Calculated properties

We ran DFT-PBEsol on Hg$_2$ZnSeTe$_2$ (space group No. 44) and found that its bulk modulus is 48 GPa.

When hafnium zirconate (HfZrO$_4$) (space group No. 31) (+1.5% strain applied along the [100] axis) is calculated with DFT-r2SCAN, the lattice constant a is 3.383 Å, the lattice constant b is 5.538 Å, the lattice constant c is 6.461 Å, the density is 9.154 g/cm³, the mean distance to the nearest neighbour is 2.134 Å and the shortest distance from Hf to its first shell of neighbours is 2.120 Å.

We ran TASK on Cs$_2$Sn$_2$BrCl$_5$ (space group No. 8) and found that its mean electron effective mass is 0.99 m_e.

When LiBS2 (space group I-42d) is calculated with vdW-DF2, the elastic Debye temperature is 571.6 K.

When scandium palladium germanide (ScPdGe) (space group No. 189) (lattice fixed to that of TiPdGe) is calculated with AM05, the calculated band gap is 0.00 eV. In the lab, unstrained ScPdGe (P-62m) shows a band gap of 0 eV (a metal, no gap).

We ran DFT-PBEsol on iridium diboride (IrB$_2$) (space group No. 59) and found that its elastic Debye temperature is 458.8 K.

When orthorhombic MgSiN2 (space group Pna21) (-0.8% biaxial strain in the (001) plane) is calculated with DFT-r2SCAN, the lattice constant a is 5.230 Å, the lattice constant b is 6.402 Å, the lattice constant c is 5.007 Å, the density is 3.186 g/cm³, the mean distance to the nearest neighbour is 1.816 Å and the shortest distance from Si to its first shell of neighbours is 1.729 Å. In the lab, MgSiN2 (Pna21) shows a = 5.271, b = 6.469, c = 4.984 Å (10 K, time-of-flight neutron powder diffraction, on the paper's own axes). In the lab, unstrained MgSiN2 (Pna21) shows a density of 3.12 g/cm³ (X-ray density, X-ray powder diffraction).

We ran PBEsol+U+D3(BJ)-ATM on zinc-blende ZnS (space group No. 216) ([001] axis strained by +2%, remaining dimensions unchanged) and found that its calculated band gap is 2.26 eV. When unstrained ZnS (zinc blende, F-43m) is measured, the band gap is 3.68 eV (direct, bulk).

When barium cobalt silicide (BaCo$_2$Si$_2$) (space group No. 139) is calculated with TM, the density of states within about 0.2 eV of the Fermi level is 0.344 states/eV per atom.

When HfNbSe$_2$Te$_2$ (space group No. 164) is calculated with r²SCAN+D3(BJ) (remark: without LO-TO splitting), the highest zone-center phonon frequency is 276 cm-1.

We ran MACE-MPA-0 (machine-learned potential) on Y4HfZrN6 (space group C2/m) and found that its bulk modulus is 185 GPa.

When CaAuLi intermetallic (space group No. 44) is calculated with OFR2, the formation energy is -0.51 eV/atom.

We ran rVV10 on ZrV$_2$S$_2$Se$_4$ (space group No. 12) and found that its volume is 21.6 Å³/atom.

We ran r²SCAN+D3(BJ)-ATM on calcium tantalum oxide (CaTaO$_3$) (space group No. 127) and found that its volume is 12.2 Å³/atom.

When MoPd$_4$ intermetallic (space group No. 87) (+3% biaxial strain parallel to (001)) is calculated with DFT-HSE06, the calculated band gap is 0.00 eV.

When indium palladium bismuth antimonide (In$_4$Pd$_4$BiSb$_3$) (space group No. 215) is calculated with DFT-HSE06, the calculated band gap is 0.00 eV.

We ran AM05 on NbMoPt$_6$ intermetallic (space group No. 187) and found that its density of states within about 0.4 eV of the Fermi level is 0.679 states/eV per atom.

When Rb2VF4 (space group I4/mmm) (+1% biaxial strain in the (001) plane) is calculated with PBEsol+DMFT, the largest lasting moment of a d shell in the paramagnet is 2.982 μB and the largest instantaneous moment of a d shell is 3.012 μB.

When MoSi2-type Au$_2$Al (-0.5% biaxial strain parallel to (001)) is calculated with HSE12, the lowest optical phonon at the zone centre (negative if imaginary) is 88.34 cm⁻¹.

When fergusonite lanthanum orthoniobate (space group No. 15) (-1% biaxial strain parallel to (010)) is calculated with DFT-r2SCAN, the volume is 13.8 Å³/atom. Measurements on unstrained LaNbO4 (C2/c) find a volume of 13.85 Å³/atom (diffraction).

When PbClI (space group P3m1) is calculated with r²SCAN+rVV10, the density is 5.660 g/cm³, the mean distance to the nearest neighbour is 3.023 Å, the lattice constant a is 4.461 Å, the lattice constant c is 6.293 Å and the mean distance from the Pb site to its 6 nearest neighbours is 3.073 Å.

When TiCd$_2$Sn intermetallic (space group No. 123) is calculated with DFT-PBEsol, the phonon-limited resistivity at 300 K is 14.8 μΩ cm.

When ScCu$_3$ intermetallic (space group No. 225) is calculated with SevenNet-0 (machine-learned potential), the volume is 14.2 Å³/atom.

We ran mTASK on InGaO$_3$ II (-1.5% strain applied along the [11-20] axis) and found that its calculated smallest direct gap is 3.552 eV. Experiment gives unstrained InGaO3 (β-Ga2O3 type, C2/m) a band gap of 3.3 eV (approximate).

When KAlSiO$_4$ (space group No. 82) (+2.4% biaxial strain parallel to (110)) is calculated with DFT-r2SCAN, the lattice constant c is 7.776 Å, the density is 2.369 g/cm³, the mean distance to the nearest neighbour is 1.811 Å, the shortest distance from O to its first shell of neighbours is 1.622 Å, the longest distance from O to its first shell of neighbours is 1.750 Å and the strain normal to the (110) plane is -1.711 %. As measured, unstrained KAlSiO4 (kaliophilite) has a density of 2.65 g/cm³ (X-ray density).

We ran PET-OMat-S+D3(BJ) (machine-learned potential) on Mg$_3$HgSe$_2$Te$_2$ (space group No. 160) and found that its volume is 29.8 Å³/atom.

We ran DFT-r2SCAN on aluminium tetraoxycarbide (Al$_4$CO$_4$) (space group No. 36) (-0.5% biaxial strain parallel to (001)) and found that its calculated band gap is 4.34 eV.

When CsBaSrO6I (space group R3) is calculated with TASK, the calculated band gap is 3.91 eV.

We ran DFT-PBEsol on InBiV2O8 (space group I-4m2) and found that its mean electronic relative permittivity is 5.593, its long-wavelength refractive index (mean over directions) is 2.365 and its birefringence (extraordinary less ordinary index) is 0.244.

When RbSbTe$_2$ (space group No. 166) is calculated with DFT-r2SCAN, the density is 5.086 g/cm³, the mean distance to the nearest neighbour is 3.250 Å, the lattice constant a is 4.509 Å, the lattice constant c is 25.73 Å and the mean distance from the Sb site to its 6 nearest neighbours is 3.110 Å.

We ran DFT (LDA) on ZnH$_2$CdO$_2$Cl$_2$ (space group No. 156) and found that its mean electronic relative permittivity is 3.705, its long-wavelength refractive index (mean over directions) is 1.925, its birefringence (extraordinary less ordinary index) is -0.111 and its lowest optical phonon at the zone centre (negative if imaginary) is 31.70 cm⁻¹.

We ran DFT-PBEsol on TiWCrC3 (space group P3m1) (remark: without LO-TO splitting) and found that its highest zone-center phonon frequency is 688 cm-1.